At the HSE06+D3(BJ)-ATM level, ordered Mg0.75Zn0.25O (space group Cmmm) ((001) plane strained biaxially by +2.4%) shows a theoretical band gap of 4.85 eV.

At the HSE06@PBE level, Al2O3 (space group R3m) (ε_[0001] = -2.4%, uniaxial) shows a theoretical band gap of 6.04 eV. In experiments on unstrained Al2O3 (R-3c), the band gap is 9.0 eV.

According to DFT-LDA, NbW2ReS8 (space group Pmm2) has a theoretical band gap of 0.62 eV.

According to HSEsol, ordered RuGe0.5Si0.5 (space group P21) (remark: doubtful: the step to a band edge, which was taken from another method's bands, may not hold here) has a theoretical band gap of 0.64 eV. When RuGe0.5Si0.5 (alloy, P213) is measured, the band gap is 0.2 eV (electrical transport).

At the GGA-PBEsol level, AgVP2 (space group R-3m) shows a theoretical band gap of 0.00 eV.

At the PBE+D3(BJ) level, In2Cu (space group Fm-3m) (pressure: 20 GPa, input space group: Fm-3m) shows a theoretical band gap of 0.00 eV.

At the r2SCAN+D3(BJ) level, ordered PtS0.25SeTe0.75 (space group Cm) ((001) plane strained biaxially by +2.4%) shows a theoretical band gap of 0.00 eV.

At the HSE06@PBE level, PbSiCl6 (space group C2) (ε_[100] = -1.2%, uniaxial) shows a theoretical band gap of 4.55 eV.

According to GW (G0W0 from PBEsol), ZrO2 (space group P42/nmc) (+1.5% biaxial strain in the (001) plane) has a theoretical band gap of 5.27 eV. Measurements on unstrained ZrO2 (tetragonal, P42/nmc) find a band gap of 5.8 eV.

At the GGA-PBEsol level, an isolated sheet of FeOCl (remark: not the ground state) shows a theoretical band gap of 0.00 eV.

According to HSE, a sheet of SbBiSeTe2 has a theoretical band gap of 1.16 eV.

At the GGA-PBE level, ordered In0.5GaAl0.5O3 (space group Cm) (-3% strain along [100], no Poisson relaxation) shows a theoretical band gap of 2.16 eV.

According to GGA-PBEsol, Pt6GeSi2 (space group P31m) ((0001) plane strained biaxially by +2.25%) has a theoretical band gap of 0.00 eV.

At the DFT-LDA level, Sc3RuIr2P3 (space group Amm2) ((010) plane strained biaxially by -1%) shows a theoretical band gap of 0.00 eV.

According to HSE06@PBE, ordered Zn2Ge0.5Si0.5O4 (space group I-4) has a theoretical band gap of 4.25 eV.

At the r²SCAN level, HfWTi2O8 (space group Pmm2) (biaxially strained by +1.5% in the (001) plane, cell otherwise fixed) shows a theoretical band gap of 0.00 eV.